Relaxed structures from a DFT study of Nb on Mg's site in MgO (Fm-3m)

They can include metastable forms and reference structures, such as a clean host or a free molecule. Learned potentials proposed many of the starting structures, and made any amorphous part.

A periodic cell (Mg38NbO39, charge +2, net moment 1 μB), relaxed in DD-RSH-CAM:
78
Lattice="-6.306 4.204 6.306 -6.306 -6.306 4.204 6.306 4.204 6.306" pbc="T T T"
O -2.093 -2.091 2.085
O 0.001 0.002 2.073
Mg -2.149 0.003 2.168
Mg -4.154 -4.129 4.193
O -4.206 -2.095 4.192
Mg -2.096 -2.097 4.199
Mg -4.207 -0.003 4.2
O -2.097 0.004 4.201
Mg 0.001 0.006 4.233
O -4.21 2.111 4.206
Mg -2.098 2.106 4.201
O 0.001 2.101 4.199
Mg 2.101 2.106 4.201
Mg -6.305 -4.157 6.347
O -4.21 -4.212 6.287
O -6.305 -2.107 6.294
Mg -4.207 -2.098 6.293
O -2.097 -2.105 6.292
Mg -6.305 -0.037 6.303
O -4.206 -0.005 6.301
Mg -2.096 -0.004 6.293
O 0.001 -0.002 6.303
Mg -4.154 2.028 6.299
O -6.305 2.123 6.298
O -2.11 2.114 6.3
Mg 0.001 2.108 6.293
O 2.113 2.114 6.301
Mg -2.149 -2.104 8.325
O -8.416 -2.104 8.411
Mg -6.305 -2.097 8.405
O -4.193 -2.104 8.411
Mg -8.404 -0.005 8.403
O -6.305 -0.002 8.397
Mg -4.205 -0.005 8.403
O -2.093 -0.01 8.408
Mg 0.001 0.05 8.353
Mg -6.305 2.053 8.446
O -4.21 2.113 8.391
Mg -2.098 2.109 8.396
O 0.001 2.106 8.401
Mg 2.101 2.109 8.396
O -2.11 4.208 8.388
Mg 0.001 4.201 8.394
O 2.113 4.208 8.388
Mg -4.154 4.207 8.474
O -10.621 -2.101 10.502
Mg -8.354 -2.101 10.501
O -6.305 -2.101 10.501
Mg -4.255 -2.101 10.501
O -1.988 -2.101 10.502
O -8.416 -0.011 10.498
Mg -6.305 -0.005 10.506
O -4.193 -0.011 10.498
O 0.001 -0.019 10.501
Mg -2.149 0.075 10.499
O -6.305 2.105 10.495
Mg -4.208 2.107 10.505
O -2.097 2.109 10.498
Mg 0.001 2.141 10.495
O -4.206 4.208 10.507
Mg -2.096 4.201 10.506
O 0.001 4.211 10.504
O -2.093 6.315 10.512
Mg 0.001 6.261 10.452
Mg -8.404 -0.003 12.598
O -6.305 0.002 12.6
Mg -4.205 -0.003 12.598
O -2.093 -0.008 12.593
Mg -6.305 2.097 12.566
O -4.206 2.099 12.598
Mg -2.096 2.107 12.599
Mg -4.207 4.2 12.599
O -2.097 4.199 12.607
Mg -2.149 6.232 12.605
Mg -4.154 2.101 14.631
O -6.304 2.102 14.725
O -4.21 4.194 14.714
Nb -6.305 2.103 16.806

A periodic cell (Mg38NbO39, charge +1, net moment 2 μB), relaxed in DD-RSH-CAM with forces of up to 0.22 eV/Å left:
78
Lattice="-6.306 4.204 6.306 -6.306 -6.306 4.204 6.306 4.204 6.306" pbc="T T T"
O -2.096 -2.098 2.093
Mg -2.147 0 2.121
O 0.001 -0.003 2.103
Mg -4.157 -4.182 4.199
O -4.202 -2.105 4.199
Mg -2.1 -2.099 4.203
Mg -4.203 -0.005 4.205
O -2.101 -0.001 4.198
Mg 0.001 0 4.221
O -4.208 2.105 4.205
Mg -2.097 2.099 4.202
O 0.001 2.096 4.198
Mg 2.099 2.098 4.202
Mg -6.305 -4.16 6.35
O -4.208 -4.211 6.296
O -6.305 -2.107 6.296
Mg -4.204 -2.1 6.297
O -2.101 -2.105 6.303
Mg -6.305 -0.024 6.304
O -4.202 -0.001 6.302
Mg -2.1 -0.007 6.298
O 0.001 -0.007 6.305
O -6.305 2.095 6.3
Mg -4.157 2.076 6.303
O -2.089 2.092 6.304
Mg 0.001 2.104 6.295
O 2.091 2.092 6.304
O -8.395 -2.106 8.396
Mg -6.305 -2.097 8.407
O -4.215 -2.106 8.396
Mg -2.147 -2.105 8.38
Mg -8.403 -0.005 8.402
O -6.305 -0.001 8.4
Mg -4.207 -0.005 8.402
O -2.097 -0.007 8.408
Mg 0.001 0.046 8.357
Mg -6.305 2.052 8.45
O -4.208 2.106 8.399
Mg -2.097 2.103 8.405
O 0.001 2.099 8.407
Mg 2.099 2.103 8.405
Mg -4.156 4.203 8.428
O -2.089 4.204 8.412
Mg 0.001 4.196 8.4
O 2.091 4.205 8.412
O -10.435 -2.104 10.505
Mg -8.379 -2.104 10.506
O -6.305 -2.104 10.506
Mg -4.23 -2.104 10.506
O -2.174 -2.104 10.506
Nb -0.006 -2.104 10.505
O -8.395 0.006 10.503
Mg -6.305 -0.006 10.512
O -4.215 0.006 10.503
Mg -2.147 0.022 10.504
O 0.001 0.004 10.507
O -6.305 2.105 10.502
Mg -4.204 2.105 10.509
O -2.101 2.098 10.505
Mg 0.001 2.122 10.504
O -4.202 4.203 10.504
Mg -2.1 4.198 10.51
O 0.001 4.205 10.511
O -2.097 6.308 10.511
Mg 0.001 6.258 10.457
Mg -8.403 0 12.605
O -6.305 0.002 12.609
Mg -4.207 0 12.605
O -2.097 -0.006 12.602
Mg -6.305 2.098 12.586
O -4.202 2.099 12.609
Mg -2.1 2.104 12.603
Mg -4.204 4.197 12.604
O -2.101 4.204 12.608
Mg -2.147 6.281 12.609
O -6.304 2.101 14.704
Mg -4.156 2.099 14.685
O -4.208 4.197 14.714

A periodic cell (Mg38NbO39, net moment 3 μB), relaxed in DD-RSH-CAM:
78
Lattice="-6.306 4.204 6.306 -6.306 -6.306 4.204 6.306 4.204 6.306" pbc="T T T"
O -2.1 -2.101 2.096
Mg -2.119 0 2.115
O 0.001 -0.002 2.206
Mg -4.184 -4.189 4.198
O -4.194 -2.097 4.196
Mg -2.1 -2.099 4.201
Mg -4.204 -0.004 4.204
O -2.11 0.002 4.207
Mg 0.001 0.003 4.222
O -4.204 2.102 4.202
Mg -2.097 2.1 4.204
O 0.001 2.111 4.207
Mg 2.099 2.1 4.204
Mg -6.305 -4.19 6.318
O -4.204 -4.207 6.299
O -6.305 -2.098 6.307
Mg -4.204 -2.102 6.297
O -2.11 -2.107 6.294
Mg -6.305 -0.024 6.307
O -4.194 -0.009 6.305
Mg -2.1 -0.007 6.3
O 0.001 0.004 6.296
O -6.305 1.992 6.302
Mg -4.184 2.083 6.303
O -2.092 2.091 6.304
Mg 0.001 2.1 6.3
O 2.094 2.091 6.304
O -8.398 -2.107 8.394
Mg -6.305 -2.102 8.404
O -4.212 -2.107 8.394
Mg -2.119 -2.106 8.387
Mg -8.403 -0.006 8.404
O -6.305 -0.009 8.414
Mg -4.207 -0.006 8.404
O -2.1 -0.005 8.405
Mg 0.001 0.015 8.387
Mg -6.305 2.084 8.42
O -4.204 2.103 8.402
Mg -2.097 2.104 8.403
O 0.001 2.107 8.393
Mg 2.099 2.104 8.403
Mg -4.184 4.204 8.421
O -2.092 4.205 8.413
Mg 0.001 4.2 8.404
O 2.094 4.205 8.413
O -10.403 -2.104 10.506
Mg -8.385 -2.104 10.506
O -6.305 -2.104 10.506
Mg -4.225 -2.104 10.506
O -2.207 -2.104 10.506
O -8.398 0.008 10.503
Mg -6.305 -0.002 10.507
O -4.212 0.008 10.503
Mg -2.12 0.015 10.504
O 0.001 0.106 10.505
O -6.305 2.095 10.511
Mg -4.204 2.105 10.507
O -2.11 2.107 10.502
Mg 0.001 2.122 10.501
O -4.194 4.206 10.513
Mg -2.1 4.201 10.511
O 0.001 4.197 10.501
O -2.1 6.306 10.508
Mg 0.001 6.288 10.489
Mg -8.403 -0.002 12.604
O -6.305 -0.013 12.601
Mg -4.207 -0.002 12.603
O -2.1 -0.004 12.605
Mg -6.305 2.095 12.585
O -4.194 2.097 12.601
Mg -2.1 2.102 12.603
Mg -4.204 4.197 12.606
O -2.11 4.195 12.611
Mg -2.119 6.287 12.609
O -6.305 2.1 14.601
Mg -4.184 2.098 14.693
O -4.204 4.199 14.711
Nb -6.305 2.1 16.812

A periodic cell (Mg38NbO39, charge -1, net moment 4 μB), relaxed in DD-RSH-CAM:
78
Lattice="-6.306 4.204 6.306 -6.306 -6.306 4.204 6.306 4.204 6.306" pbc="T T T"
O -2.101 -2.103 2.097
Mg -2.121 0 2.116
O 0.001 -0.001 2.212
Mg -4.181 -4.188 4.197
O -4.195 -2.095 4.196
Mg -2.1 -2.099 4.2
Mg -4.202 -0.002 4.204
O -2.108 0.001 4.209
Mg 0.002 0.003 4.225
O -4.204 2.101 4.201
Mg -2.099 2.1 4.204
O 0 2.111 4.21
Mg 2.098 2.1 4.204
Mg -6.304 -4.188 6.321
O -4.202 -4.207 6.3
O -6.306 -2.098 6.306
Mg -4.205 -2.103 6.296
O -2.111 -2.107 6.292
Mg -6.305 -0.027 6.305
O -4.196 -0.011 6.304
Mg -2.102 -0.006 6.301
O 0.001 0.004 6.295
O -6.305 1.988 6.302
Mg -4.183 2.083 6.303
O -2.089 2.092 6.304
Mg 0.001 2.099 6.302
O 2.091 2.091 6.304
Mg 2.075 4.202 6.301
O -8.394 -2.107 8.394
Mg -6.304 -2.104 8.403
O -4.215 -2.106 8.394
Mg -2.121 -2.105 8.385
Mg -8.404 -0.006 8.404
O -6.305 -0.011 8.413
Mg -4.207 -0.006 8.403
O -2.101 -0.003 8.404
Mg 0.001 0.015 8.385
Mg -6.305 2.083 8.422
O -4.203 2.102 8.403
Mg -2.097 2.104 8.404
O 0.001 2.11 8.394
Mg 2.1 2.104 8.404
Mg -4.183 4.204 8.422
O -2.089 4.204 8.413
Mg 0.001 4.202 8.404
O 2.09 4.205 8.413
O -10.394 -2.104 10.506
Mg -8.379 -2.103 10.506
O -6.305 -2.104 10.506
O -2.216 -2.104 10.505
O -8.395 0.008 10.503
Mg -6.305 -0.001 10.505
O -4.215 0.007 10.503
Mg -2.121 0.015 10.504
O 0.002 0.11 10.505
O -6.305 2.094 10.512
Mg -4.203 2.105 10.506
O -2.108 2.109 10.503
Mg 0.001 2.126 10.502
O -4.193 4.205 10.515
Mg -2.099 4.201 10.511
O 0.002 4.196 10.501
O -2.102 6.305 10.507
Mg 0 6.287 10.487
Mg -8.402 -0.002 12.603
O -6.303 -0.012 12.597
Mg -4.205 -0.001 12.604
O -2.1 -0.002 12.606
Mg -6.306 2.096 12.582
O -4.195 2.097 12.598
Mg -2.102 2.101 12.602
Mg -4.203 4.197 12.607
O -2.109 4.193 12.611
Mg -2.122 6.286 12.61
Nb 0.001 8.406 12.608
O -6.304 2.099 14.595
Mg -4.182 2.099 14.691
O -4.203 4.201 14.71

A periodic cell (Mg38NbO39, charge -3, net moment 2 μB), relaxed in DD-RSH-CAM with forces of up to 0.20 eV/Å left:
78
Lattice="-6.306 4.204 6.306 -6.306 -6.306 4.204 6.306 4.204 6.306" pbc="T T T"
O -2.106 -2.106 2.1
Mg -2.106 0 2.082
O 0.013 -0.003 2.245
Mg -4.228 -4.232 4.198
O -4.186 -2.082 4.196
Mg -2.104 -2.101 4.194
Mg -4.197 0.005 4.207
O -2.106 0.001 4.211
Mg 0.002 0.001 4.225
O -4.199 2.098 4.198
Mg -2.1 2.099 4.202
O 0 2.111 4.208
Mg 2.099 2.098 4.203
Mg -6.303 -4.204 6.282
O -4.195 -4.201 6.306
O -6.305 -2.091 6.31
Mg -4.199 -2.111 6.292
O -2.109 -2.106 6.29
Mg -6.305 -0.046 6.31
O -4.187 -0.022 6.304
Mg -2.106 -0.003 6.308
O 0 0.003 6.293
O -6.308 1.89 6.31
Mg -4.229 2.128 6.304
O -2.078 2.083 6.301
Mg 0.002 2.09 6.305
O 2.081 2.083 6.303
O -3.987 4.205 6.313
Mg -2.049 4.201 6.303
O -8.384 -2.107 8.389
Mg -6.303 -2.11 8.395
O -4.225 -2.107 8.385
Mg -2.112 -2.107 8.412
Mg -8.406 -0.005 8.403
O -6.305 -0.022 8.422
Mg -4.204 -0.002 8.404
O -2.106 0.001 8.4
Mg 0.002 0 8.415
Mg -6.306 2.098 8.392
O -4.198 2.097 8.407
Mg -2.1 2.1 8.404
O 0.001 2.12 8.385
Mg 2.102 2.103 8.404
Mg -4.192 4.205 8.396
O -2.079 4.205 8.422
Mg -0.001 4.208 8.413
O 2.08 4.205 8.418
O -6.305 -2.104 10.506
Mg -4.254 -2.103 10.505
O -2.317 -2.107 10.494
Nb -0.004 -2.102 10.504
O -8.385 0.015 10.505
Mg -6.306 0.008 10.502
O -4.226 0.016 10.506
Mg -2.076 -0.03 10.503
O 0.004 0.209 10.497
O -6.304 2.095 10.514
Mg -4.198 2.101 10.499
O -2.117 2.121 10.503
Mg 0.001 2.144 10.497
O -4.194 4.204 10.517
Mg -2.105 4.209 10.515
O 0.001 4.19 10.498
O -2.109 6.299 10.502
Mg 0 6.303 10.525
Mg -8.403 0 12.604
O -6.303 -0.013 12.599
Mg -4.204 0 12.605
O -2.104 0 12.609
Mg -6.306 2.097 12.582
O -4.198 2.097 12.596
Mg -2.106 2.093 12.6
Mg -4.199 4.199 12.614
O -2.118 4.18 12.611
Mg -2.077 6.331 12.609
O -6.317 2.101 14.562
Mg -4.199 2.098 14.725
O -4.198 4.204 14.708

A periodic cell (Mg38NbO39, charge +3), relaxed in HSE06:
78
Lattice="-6.306 4.204 6.306 -6.306 -6.306 4.204 6.306 4.204 6.306" pbc="T T T"
O 0.001 -0.002 1.98
O -2.085 -2.086 2.08
Mg -2.175 -0.001 2.169
Mg -4.13 -4.135 4.198
O -4.214 -2.104 4.197
Mg -2.098 -2.098 4.201
Mg -4.205 -0.003 4.205
O -2.09 0.001 4.2
O -4.218 2.117 4.217
Mg -2.096 2.101 4.205
O 0.001 2.082 4.199
Mg 2.098 2.101 4.205
Mg 0.001 0.004 4.262
O -4.218 -4.223 6.284
O -6.305 -2.121 6.285
Mg -4.206 -2.103 6.296
O -2.09 -2.106 6.302
Mg -6.305 -0.064 6.307
O -4.214 -0.002 6.304
Mg -2.098 -0.008 6.301
O 0.001 -0.018 6.319
Mg -4.13 2.029 6.303
O -2.101 2.11 6.307
Mg 0.001 2.108 6.299
O 2.103 2.11 6.307
O -6.305 2.216 6.302
O -4.319 4.202 6.301
O 4.322 4.202 6.302
Mg -6.305 -4.141 6.373
Mg -2.174 -2.106 8.333
Mg 0.001 0.07 8.339
O -8.407 -2.109 8.413
Mg -6.305 -2.101 8.411
O -4.203 -2.109 8.413
Mg -8.402 -0.007 8.404
O -6.305 -0.001 8.386
Mg -4.207 -0.007 8.404
O -2.086 -0.02 8.421
O -4.218 2.118 8.386
Mg -2.096 2.106 8.403
O 0.001 2.099 8.421
Mg 2.098 2.105 8.403
O -2.101 4.207 8.394
Mg 0.001 4.199 8.396
O 2.103 4.207 8.394
Mg -6.305 2.028 8.469
Mg -4.13 4.204 8.475
Mg 0.001 6.24 10.434
Mg -8.342 -2.104 10.506
O -6.305 -2.104 10.506
Mg -4.268 -2.104 10.506
O 0.001 -0.118 10.505
O -8.407 -0.011 10.5
Mg -6.305 -0.009 10.508
O -4.203 -0.012 10.501
Mg -2.174 0.069 10.504
O -6.305 2.116 10.488
Mg -4.206 2.106 10.507
O -2.09 2.1 10.503
Mg 0.001 2.164 10.5
O -4.214 4.205 10.506
Mg -2.099 4.201 10.511
O 0.001 4.22 10.522
O -2.086 6.322 10.523
Mg -6.305 2.094 12.545
Mg -8.402 -0.002 12.603
O -6.305 0.015 12.608
Mg -4.207 -0.003 12.603
O -2.086 -0.02 12.59
O -4.214 2.098 12.608
Mg -2.098 2.101 12.602
Mg -4.206 4.197 12.607
O -2.09 4.202 12.61
Mg -2.175 6.233 12.609
Mg -4.13 2.099 14.639
O -4.218 4.184 14.727
O -6.305 2.099 14.825
Nb -6.304 2.1 16.81

A periodic cell (Mg38NbO39, charge +2, atomic moments summing to 0.8 μB), relaxed in HSE06:
78
Lattice="-6.306 4.204 6.306 -6.306 -6.306 4.204 6.306 4.204 6.306" pbc="T T T"
O -2.092 -2.089 2.082
O 0.001 0.002 2.079
Mg -2.147 0.003 2.165
Mg -4.156 -4.131 4.194
O -4.206 -2.094 4.191
Mg -2.096 -2.098 4.198
Mg -4.207 -0.002 4.199
O -2.097 0.005 4.202
Mg 0.001 0.006 4.231
O -4.211 2.114 4.207
Mg -2.098 2.106 4.201
O 0.001 2.1 4.199
Mg 2.1 2.106 4.201
Mg -6.305 -4.159 6.345
O -4.211 -4.214 6.285
O -6.305 -2.107 6.294
Mg -4.207 -2.099 6.293
O -2.097 -2.105 6.29
Mg -6.305 -0.035 6.303
O -4.206 -0.007 6.301
Mg -2.096 -0.003 6.295
O 0.001 -0.002 6.303
Mg -4.156 2.031 6.299
O -6.305 2.118 6.298
O -2.109 2.114 6.301
Mg 0.001 2.108 6.294
O 2.112 2.114 6.301
Mg -2.147 -2.103 8.328
O -8.415 -2.105 8.41
Mg -6.305 -2.098 8.404
O -4.194 -2.105 8.41
Mg -8.404 -0.004 8.402
O -6.305 -0.003 8.397
Mg -4.205 -0.004 8.402
O -2.092 -0.011 8.41
Mg 0.001 0.048 8.355
Mg -6.305 2.055 8.444
O -4.211 2.115 8.389
Mg -2.098 2.108 8.396
O 0.001 2.107 8.402
Mg 2.101 2.108 8.396
O -2.109 4.208 8.388
Mg 0.001 4.202 8.394
O 2.112 4.208 8.388
Mg -4.156 4.207 8.471
O -10.614 -2.101 10.501
Mg -8.359 -2.101 10.501
O -6.305 -2.101 10.501
Mg -4.25 -2.101 10.501
O -1.996 -2.101 10.501
O -8.415 -0.01 10.498
Mg -6.305 -0.004 10.505
O -4.194 -0.01 10.498
O 0.001 -0.014 10.501
Mg -2.147 0.072 10.499
O -6.305 2.106 10.496
Mg -4.207 2.107 10.504
O -2.097 2.11 10.498
Mg 0.001 2.139 10.496
O -4.206 4.208 10.508
Mg -2.096 4.202 10.505
O 0.002 4.211 10.505
O -2.092 6.317 10.513
Mg 0.001 6.263 10.454
Mg -8.404 -0.003 12.598
O -6.305 0.003 12.599
Mg -4.205 -0.003 12.598
O -2.092 -0.01 12.591
Mg -6.305 2.097 12.567
O -4.206 2.099 12.596
Mg -2.096 2.105 12.6
Mg -4.207 4.201 12.601
O -2.097 4.197 12.607
Mg -2.147 6.235 12.605
Mg -4.156 2.101 14.633
O -6.304 2.102 14.719
O -4.211 4.193 14.716
Nb -6.305 2.103 16.806

A periodic cell (Mg38NbO39, charge +1, atomic moments summing to 1.6 μB), relaxed in HSE06 with forces of up to 0.21 eV/Å left:
78
Lattice="-6.306 4.204 6.306 -6.306 -6.306 4.204 6.306 4.204 6.306" pbc="T T T"
O -2.095 -2.098 2.092
Mg -2.144 -0.001 2.119
O 0.001 -0.003 2.105
Mg -4.159 -4.184 4.199
O -4.203 -2.105 4.199
Mg -2.1 -2.099 4.203
Mg -4.203 -0.005 4.204
O -2.101 -0.001 4.198
Mg 0.001 0 4.221
O -4.209 2.106 4.205
Mg -2.098 2.099 4.202
O 0.001 2.095 4.199
Mg 2.1 2.099 4.202
Mg -6.305 -4.162 6.347
O -4.209 -4.212 6.296
O -6.305 -2.107 6.295
Mg -4.203 -2.101 6.297
O -2.101 -2.105 6.303
Mg -6.305 -0.024 6.304
O -4.203 -0.001 6.302
Mg -2.1 -0.006 6.298
O 0.001 -0.008 6.305
O -6.305 2.092 6.3
Mg -4.159 2.078 6.302
O -2.089 2.093 6.304
Mg 0.001 2.103 6.297
O 2.091 2.093 6.304
Nb 6.301 4.202 6.302
O -8.395 -2.106 8.396
Mg -6.305 -2.099 8.406
O -4.215 -2.107 8.396
Mg -2.144 -2.105 8.382
Mg -8.404 -0.004 8.402
O -6.305 -0.002 8.399
Mg -4.206 -0.005 8.402
O -2.095 -0.008 8.409
Mg 0.001 0.044 8.36
Mg -6.305 2.054 8.447
O -4.209 2.106 8.398
Mg -2.098 2.103 8.405
O 0.001 2.1 8.408
Mg 2.1 2.103 8.405
Mg -4.159 4.203 8.425
O -2.089 4.204 8.411
Mg 0.001 4.197 8.401
O 2.091 4.205 8.411
O -10.433 -2.104 10.505
Mg -8.377 -2.104 10.505
O -6.305 -2.104 10.506
Mg -4.232 -2.104 10.506
O -2.176 -2.104 10.506
O -8.395 0.005 10.503
Mg -6.305 -0.005 10.51
O -4.215 0.006 10.503
Mg -2.144 0.019 10.505
O 0.001 0.006 10.507
O -6.305 2.106 10.502
Mg -4.203 2.105 10.508
O -2.101 2.099 10.505
Mg 0.001 2.122 10.503
O -4.203 4.203 10.505
Mg -2.1 4.199 10.51
O 0.001 4.205 10.512
O -2.095 6.309 10.511
Mg 0.001 6.261 10.46
Mg -8.404 -0.001 12.605
O -6.305 0.003 12.608
Mg -4.206 -0.001 12.605
O -2.095 -0.007 12.602
Mg -6.305 2.098 12.586
O -4.203 2.099 12.608
Mg -2.1 2.103 12.603
Mg -4.203 4.198 12.605
O -2.101 4.204 12.608
Mg -2.144 6.283 12.608
O -6.304 2.101 14.702
Mg -4.159 2.1 14.688
O -4.209 4.196 14.716

A periodic cell (Mg38NbO39, atomic moments summing to 2.3 μB), relaxed in HSE06:
78
Lattice="-6.306 4.204 6.306 -6.306 -6.306 4.204 6.306 4.204 6.306" pbc="T T T"
O -2.1 -2.102 2.095
Mg -2.117 -0.001 2.112
O 0.001 -0.002 2.205
Mg -4.187 -4.191 4.199
O -4.195 -2.097 4.196
Mg -2.101 -2.099 4.2
Mg -4.203 -0.002 4.204
O -2.109 0.002 4.207
Mg 0.001 0.003 4.225
O -4.204 2.103 4.202
Mg -2.098 2.1 4.203
O 0.001 2.11 4.207
Mg 2.1 2.1 4.203
Mg -6.305 -4.193 6.316
O -4.204 -4.208 6.299
O -6.305 -2.101 6.305
Mg -4.204 -2.104 6.297
O -2.109 -2.107 6.295
Mg -6.305 -0.027 6.306
O -4.195 -0.009 6.305
Mg -2.101 -0.006 6.301
O 0.001 0.002 6.298
O -6.305 1.994 6.301
Mg -4.187 2.086 6.303
O -2.093 2.092 6.304
Mg 0.001 2.1 6.301
O 2.095 2.092 6.304
O -8.399 -2.107 8.395
Mg -6.305 -2.103 8.403
O -4.211 -2.107 8.395
Mg -2.117 -2.105 8.389
Mg -8.404 -0.005 8.404
O -6.305 -0.009 8.413
Mg -4.206 -0.005 8.404
O -2.1 -0.004 8.406
Mg 0.001 0.012 8.39
Mg -6.305 2.086 8.417
O -4.204 2.102 8.401
Mg -2.098 2.104 8.403
O 0.001 2.108 8.394
Mg 2.1 2.104 8.403
Mg -4.187 4.203 8.418
O -2.093 4.205 8.412
Mg 0.001 4.202 8.404
O 2.095 4.205 8.412
O -10.403 -2.104 10.506
Mg -8.382 -2.104 10.506
O -6.305 -2.104 10.506
Mg -4.228 -2.104 10.506
O -2.207 -2.104 10.506
O -8.399 0.007 10.503
Mg -6.305 -0.001 10.506
O -4.211 0.007 10.503
Mg -2.117 0.013 10.505
O 0.001 0.105 10.505
O -6.305 2.096 10.509
Mg -4.203 2.105 10.506
O -2.109 2.107 10.502
Mg 0.001 2.125 10.5
O -4.195 4.206 10.513
Mg -2.1 4.202 10.51
O 0.001 4.199 10.502
O -2.1 6.306 10.508
Mg 0.001 6.291 10.491
Mg -8.404 -0.002 12.604
O -6.305 -0.011 12.6
Mg -4.206 -0.002 12.604
O -2.1 -0.004 12.605
Mg -6.305 2.095 12.582
O -4.195 2.097 12.601
Mg -2.1 2.1 12.603
Mg -4.203 4.198 12.607
O -2.109 4.195 12.611
Mg -2.117 6.29 12.609
O -6.305 2.1 14.602
Mg -4.187 2.099 14.695
O -4.204 4.2 14.712
Nb -6.305 2.1 16.812
